Simulation summary

TaMo$_3$As$_4$ (space group P$\bar{6}$m2, no. 187) by SevenNet-l3i5 (machine-learned potential) → V/N 16.8 Å³/atom
Sc$_2$Al$_2$Sn (space group P4/mbm, no. 127) by GGA-PBE → V/N 20.9 Å³/atom
SiGe3O8 (space group C2), -0.8% biaxial strain in the (010) plane by GGA-PBE → computed lowest direct bandgap 3.642 eV
HfTiNbWN$_4$ (space group P2/m, no. 10) by GGA-PBEsol → density 11.28 g cm⁻³, average nearest-neighbor distance 2.155 Å, length of lattice vector a 5.306 Å, unit-cell edge length b 3.075 Å, length of lattice vector c 5.346 Å, cell angle beta (conventional cell) 109.4 degrees
AgSbO$_3$ (space group R$\bar{3}$, no. 148), at the lattice parameters of KSbO$_3$ by mBJ → computed E$_{gap}$ 1.68 eV; vs measured: unstrained AgSbO3 (ilmenite, R-3): band gap = 2.5 eV (ceramic, 300 K, spectroscopic ellipsometry)
LiAg$_3$Al$_4$O$_8$ (space group C2, no. 5) by GGA-PBE (remark: doubtful: it includes the strain energy of another functional's geometry) → ΔH$_f$ -2.01 eV/atom
LiCuIn$_2$Se$_4$ (space group I$\bar{4}$, no. 82) by PET-OMAD-S (machine-learned potential) (remark: without LO-TO splitting) → highest phonon wavenumber at q = 0 (without LO–TO splitting) 363 cm⁻¹
WMoO6, sheet, -2% uniaxial strain in its plane, at right angles to a shortest lattice vector by GGA-PBEsol (remark: doubtful) → ionization potential (IP) 8.45 eV
Sn$_3$GeSi$_2$N$_8$ (space group Pm, no. 6) by MACE-MPA-0 (machine-learned potential) → ΔH$_f$ -0.23 eV/atom
SnP$_2$ (space group Pa$\bar{3}$, no. 205) by MACE-MPA-0 (machine-learned potential) (remark: without LO-TO splitting) → highest phonon wavenumber at q = 0 (without LO–TO splitting) 432 cm⁻¹
PdCuIr$_4$ (space group P4/mmm, no. 123) by MACE-MPA-0 (machine-learned potential) → Hill-averaged shear modulus G$_H$ 57.56 GPa, polycrystalline Young's modulus (Hill) 157.6 GPa, c$_{11}$ 302.5 GPa, c$_{12}$ 248.3 GPa, c$_{13}$ 144.4 GPa, c$_{33}$ 212.6 GPa
WMo2 (space group Fmmm), -2% biaxial strain in the (100) plane by EAM (force field) → E$_{strained}$ − E$_{unstrained}$ 21.03 meV atom⁻¹, average in-plane stress (tensile positive) -10.73 GPa
TiSi$_2$O$_6$ (space group C222, no. 21) by RPBE+U → computed E$_{gap}$ 4.58 eV
Au$_2$In$_3$Sn (space group R$\bar{3}$m, no. 166), R$\bar{3}$m atomic arrangement with 25% mixed pairs by r²SCAN+SOC (remark: doubtful: it includes the strain energy of another functional's geometry) → ΔE relative to the R3m configuration 4.100 meV atom⁻¹
FeCo$_4$ (space group I4/mmm, no. 139), uniaxial strain ε = +2% along [100] by LAK → net spin moment 2.00 Bohr magnetons per atom; vs measured: unstrained Fe0.2Co0.8 (alloy): saturation moment per atom = 1.95 μB
In$_6$N$_5$P (space group Cm, no. 8) by PET-OMat-S (machine-learned potential) → lowest optical phonon frequency at Γ (imaginary shown as negative) 52.39 cm⁻¹
AlB$_3$N$_2$P$_2$ (space group Pmm2, no. 25) by rev-vdW-DF2 → length of lattice vector a 3.057 Å, unit-cell edge length b 6.382 Å, length of lattice vector c 5.348 Å, density 2.377 g cm⁻³, average nearest-neighbor distance 1.609 Å
ZnInAlO$_4$ (space group Imma, no. 74), uniaxial strain ε = -4.5% along [010] by GLLB-SC → CBM effective mass 0.32 m_0
InGa3Se2S2 (space group P3m1) by MACE-MPA-0+D3(BJ) (machine-learned potential) → Hill-averaged shear modulus G$_H$ 22.35 GPa, polycrystalline Young's modulus (Hill) 55.60 GPa, c$_{11}$ 85.72 GPa, c$_{12}$ 27.90 GPa, c$_{13}$ 13.79 GPa, c$_{33}$ 55.08 GPa
SnSi$_4$C$_3$Ge$_2$ (space group R3m, no. 160), under an applied pressure of 4 GPa by WC → density of states within about 0.2 eV of the Fermi energy 0.128 states/eV per atom
WS$_2$ (space group I$\bar{4}$2d, no. 122) by revTPSS → V/N 21.4 Å³/atom; vs measured: WS2 (R3m): volume = 17.74 Å³/atom (diffraction)
Ta$_2$O$_5$ (space group Cm, no. 8) by GGA-PBE → length of lattice vector a 12.75 Å, unit-cell edge length b 7.068 Å, length of lattice vector c 7.209 Å, density 7.963 g cm⁻³, average nearest-neighbor distance 1.951 Å, cell angle beta (conventional cell) 121.7 degrees; vs measured: Ta2O5 (α, orthorhombic (low)): density = 8.3 g/cm³
LiIn$_3$O$_2$ (space group R$\bar{3}$m, no. 166) by DFT-LDA → ΔH$_f$ -0.90 eV/atom
LaPdSn (space group F$\bar{4}$3m, no. 216) by DFT-LDA (remark: without LO-TO splitting) → highest phonon wavenumber at q = 0 (without LO–TO splitting) 140 cm⁻¹
WMoS$_2$Se$_2$ (space group P3m1, no. 156), biaxial ε$_∥$ = -2.4%, (0001) plane by SevenNet-l3i5+D3(BJ) (machine-learned potential) → V/N 18.1 Å³/atom
V5NbC3N3 (space group P3m1) by MACE-MPA-0 (machine-learned potential) → c$_{44}$ 94.45 GPa
4H-SiC (space group P63mc), +2% biaxial strain in the (11-20) plane by MACE-MPA-0 (machine-learned potential) → E$_{strained}$ − E$_{unstrained}$ 13.34 meV atom⁻¹, average in-plane stress (tensile positive) 9.864 GPa
InBi (space group Pmmn, no. 59) by PBE+rVV10L → ΔH$_f$ 0.01 eV/atom
InGaP2 (space group P3m1) by GFN1-xTB (tight binding) → V/N 24.1 Å³/atom
LiScAuSn (space group F$\bar{4}$3m, no. 216) by GGA-PBEsol → V/N 18.1 Å³/atom
cinnabar (HgS), ε$_{biax}$ = -3% in the (0001) plane, all other strains zero by PET-OMat-S+D3(BJ) (machine-learned potential) (remark: without LO-TO splitting) → highest phonon wavenumber at q = 0 (without LO–TO splitting) 315 cm⁻¹; vs measured: unstrained HgS (P3121): highest zone-centre phonon = 342 cm⁻¹ (Raman and infrared spectroscopy)
LiNbO3-type MgSiO$_3$ by MACE-MPA-0 (machine-learned potential) → bulk modulus 216 GPa; vs measured: MgSiO3 (GdFeO3-type perovskite, Pnma): bulk modulus = 254 GPa (isothermal, from high-pressure compression)